DFT results

Compound, Symmetry, Case, Theory, Result, measured
Al4Co5Ti, "P4/mmm, No. 123", +3% uniaxial strain along [110], LDA, average DOS within approximately ±0.2 eV of the Fermi level 0.606 states/eV per atom; DOS spin polarization near E_F 1.06 %; maximum local spin moment 0.079 μB, -
Mo2NbSi2V3, "Pmm2, No. 25", +1.5% uniaxial strain along [010], r2SCAN, average DOS within approximately ±0.2 eV of the Fermi level 0.609 states/eV per atom; energy relative to the unstrained structure 3.487 meV per atom; uniaxial normal stress (compression negative) 5.220 GPa, -
B19 TiAu, Pmma, "+1.5% uniaxial strain along [010], other dimensions held", TASK, average DOS within approximately ±0.2 eV of the Fermi level 0.677 states/eV per atom; Fermi velocity averaged over the Fermi surface 4.430 10⁵ m/s; DOS spin polarization near E_F 2.55 %; maximum local spin moment 1.187 μB, "TiAu (Pmma): ordered moment 0.15 μB (for Ti, at 2 K, by neutron diffraction, on a polycrystal)"
molybdenum phosphide, "P63/mmc, No. 194", +2% biaxial strain in the (0001) plane, PBEsol, average DOS within approximately ±0.2 eV of the Fermi level 0.414 states/eV per atom; Fermi velocity averaged over the Fermi surface 5.972 10⁵ m/s; energy relative to the unstrained structure 11.57 meV per atom; average in-plane stress (σ_xx + σ_yy)/2 (tensile > 0) 6.709 GPa, -